Calculated properties

SevenNet-l3i5 (machine-learned potential) run on tetragonal MnRu3Al2 (P4/mmm) (remark: not the ground state) finished: frequency of the lowest Γ-point optical mode (negative values denote imaginary frequencies) = 67.44 1/cm
DFT (LDA) run on cubic double perovskite strontium aluminum niobate, uniaxial strain ∥ [111]: +3.6% (remark: doubtful: the result may have an error that comes from the set-up or the analysis) finished: hole conductivity effective mass (directional harmonic mean) = 1.179 m_e
rev-vdW-DF2 run on HfTi2S2Se4 (P3m1) finished: cell volume per atom = 22 Å³/atom
MVS run on rhombohedral ZrMnZn3Hg (R3m), uniaxial [0001] strain of +2.4%, laterally clamped finished: D(E) averaged from about 0.2 eV below to about 0.2 eV above E_F = 0.605 states/eV per atom, spin polarization ratio near the Fermi energy = -21.29 %, largest on-site spin moment = 3.787 μB
PBEsol+DMFT run on Mg3Y3RhAgAu (P-6) finished: calculated energy band gap = 0.0 eV
DFT-HSE06 run on triclinic NiMn2NbO6 (P1) finished: compression modulus = 168 GPa
DFT-PBEsol run on monoclinic MnNi2 (C2/m), uniaxial [010] strain of +2.25%, laterally clamped finished: D(E) averaged from about 0.4 eV below to about 0.4 eV above E_F = 1.185 states/eV per atom, largest on-site spin moment = 2.829 μB, strain energy = 4.879 meV/atom, uniaxial stress (tension positive) = 6.566 GPa
HISS run on cubic neon (Ne) (Fm-3m) finished: calculated energy band gap = 16.1 eV [observed: Ne (Fm-3m): band gap 21.58 eV (at an unstated temperature, by optical transmission, on a film)]
DFT-r2SCAN run on tetragonal Mg2STe (I-42d) finished: cell volume per atom = 28 Å³/atom
DFT-PBEsol run on MnCoGe (I4mm) finished: net magnetization = 1.0 μ_B/atom [observed: MnCoGe (orthorhombic TiNiSi-type, Pnma): saturation moment per atom 1.287 μB (literature measurement)]
PET-OMat-S (machine-learned potential) run on trigonal Ga2AlN3 (P3m1), (0001) in-plane biaxial strain of -1% finished: cell volume per atom = 11 Å³/atom
DFT-r2SCAN run on monoclinic Nb2Br7Cl (Cm) (remark: doubtful: it includes the strain energy of another functional's geometry) finished: formation energy per atom = -1.3 eV atom⁻¹